Calculated properties

| crystal | symmetry | method | remark | result | measured |
|---|---|---|---|---|---|
| Sr2MoOS3 | P1 | r²SCAN | the magnetic order is undecided | magnetic moment per atom 0.02 μ_B/atom | - |
| intermetallic HfTaIr6 | Fm-3m | r²SCAN | - | magnetic moment per atom 0.00 μ_B/atom | - |
| CaCO3 | P63/mmc | r2SCAN, harmonic | - | softest optical mode frequency at the Γ point (r2SCAN, negative for an unstable mode) -83 cm-1; ω_max(Γ) (r2SCAN, no LO-TO splitting) 1422 cm-1; min. cell-doubling phonon freq. (r2SCAN, imaginary as negative) -72 cm-1; frequency of the most unstable phonon mode from r2SCAN (negative, or 0 if all modes are stable) -83 cm-1; upper limit of the r2SCAN phonon spectrum 1586 cm-1 | CaCO3 (Pnma): highest zone-centre phonon = 1575 cm⁻¹ (298 K, Raman spectroscopy) |
| Ga2SbAs3 | Cmc21 | r2SCAN+rVV10 | - | formation energy per atom -0.24 eV atom⁻¹ | - |
| ZnGaON | Pmc21 | r²SCAN | - | formation energy per atom -1.08 eV atom⁻¹ | - |
| Ga2TaTe5 | P-1 | r2SCAN+rVV10 | - | volume 31.3 Å³/atom | - |
| NiPd6Sn | Fm-3m | PBEsol | - | ρ 11.52 g/cm^3; energy above the convex hull of competing phases 61 meV atom⁻¹; DOS at the Fermi level 1.30 per eV per atom | - |
| LaSbO3 | Pnma | HSE06 | - | calculated band-gap energy 1.94 eV | - |